rVV10 run on Bi2GeTe4 (R-3m, No. 166) finished: a-axis length = 4.431 Å, unit-cell edge length c = 41.93 Å; vs expt.: a = 4.318, c = 41.217 Å (300 K, powder XRD)